Computed values

formula & space group & case & expt. & functional & remark & result \\
\hline
rhombohedral CdHg4S3Te2 & R3m & in the unit cell of MgHg4S3Te2 & - & DFT-PBEsol & - & lowest optical phonon at the zone centre (negative if imaginary) 16.26 cm⁻¹ \\
Nb5VMo2 & C2 & - & - & PET-OMat-S (machine-learned potential) & without LO-TO splitting & highest zone-center phonon 240 cm⁻¹ \\
tetragonal Mg4RhNi & I422 & - & - & PBEsol+SOC & doubtful & density of states within about 0.2 eV of the Fermi level 0.463 states/eV per atom \\
monoclinic SrYScTe4 & P2/m & - & - & SevenNet-0 (machine-learned potential) & - & transverse speed of sound in a polycrystal 1.775 km/s; elastic Debye temperature 177.2 K \\
Hf2N2Se & Immm & - & - & DFT-r2SCAN & - & computed band gap 2.39 eV \\
CuAlF4 & I-4 & - & - & DFT-PBEsol & doubtful & mean electronic relative permittivity 1.844; long-wavelength refractive index (mean over directions) 1.358 \\
tetragonal Pt3Cu & I4/mmm & - & - & DFT-r2SCAN & - & phonon-limited resistivity at 300 K 24.2 μΩ cm \\
rhombohedral ordered In0.2Al0.8N & R-3m & under biaxial strain of -1.6% in the (0001) plane & - & DFT-r2SCAN & - & lattice constant a 2.894 Å; lattice constant c 36.55 Å; density 5.500 g/cm³; mean distance to the nearest neighbour 2.044 Å; shortest distance from In to its first shell of neighbours 2.240 Å; longest distance from In to its first shell of neighbours 2.240 Å \\
orthorhombic Ca2SnSb2 & Immm & - & - & optB86b-vdW & - & computed band gap 0.00 eV \\
IrSb3 & Im-3 & -1.6% biaxial strain in the (111) plane & unstrained IrSb3 (Im-3): volume = 24.73 Å³/atom (diffraction) & PET-MAD-S 1.6 (machine-learned potential) & - & volume 24.8 Å³ per atom \\
monoclinic W2SeSO8 & Cm & - & - & PET-OMAD-S (machine-learned potential) & - & highest zone-centre vibration of the computed cell 947.7 cm⁻¹ \\
rhombohedral In7P5As2 & R3m & - & - & SCAN+rVV10 & - & electron effective mass 0.04 electron masses \\
monoclinic ordered AlSb0.4As0.6 & Cm & - & - & DFT-PBEsol & - & volume 25.2 Å³ per atom \\
tetragonal HfVO4 & I4_1md & - & - & PBEsol+DMFT & - & largest lasting moment of a d shell in the paramagnet 0.899 μB; largest instantaneous moment of a d shell 1.552 μB; mass enhancement of the quasiparticles 3.077 \\
trigonal Hf2ZrSnSe8 & P3m1 & - & - & HISS+SOC & - & computed band gap 1.12 eV \\
TiO2-II & Pbcn & uniaxially strained by +2.4% along [010] & unstrained TiO2 (tetragonal): static permittivity = 100 (at 1 MHz) & DFT-PBEsol & - & static dielectric constant 65.7 \\
Pb2AlTaO6 & Pmm2 & - & - & DFT (LDA) & doubtful: it includes the strain energy of another functional's geometry & formation energy -2.73 eV per atom \\
tetragonal TiNbAl2 & P4/mmm & - & - & DFT-PBEsol & without LO-TO splitting & highest zone-center phonon 328 cm⁻¹ \\
cubic MnGa4 & Im-3m & under biaxial strain of -1% in the (001) plane & - & r2SCAN+rVV10 & - & volume 16.9 Å³ per atom \\
rhombohedral NaAg2YCl6 & R-3 & - & - & DFT-PBEsol & - & lowest optical phonon at the zone centre (negative if imaginary) 31.80 cm⁻¹; mean electronic relative permittivity 3.290; long-wavelength refractive index (mean over directions) 1.814; birefringence (extraordinary less ordinary index) -0.199 \\
tetragonal La2Zr2O5Te2 & I4/mmm & pressure: 6 GPa & - & DFT-HSE06 & without LO-TO splitting & highest zone-center phonon 866 cm⁻¹ \\
KLiGa2S4 & I-4 & - & - & DFT-r2SCAN & - & volume 22.9 Å³ per atom \\
rhombohedral ordered Al0.5Ga0.5Sb & R3m & (1,1) superlattice & - & N12-SX & - & computed band gap 1.01 eV \\
Ag3AsSe4 & P-43m & -1.6% biaxial strain in the (111) plane & - & DFT-HSE06 & doubtful & computed smallest direct gap 0.685 eV \\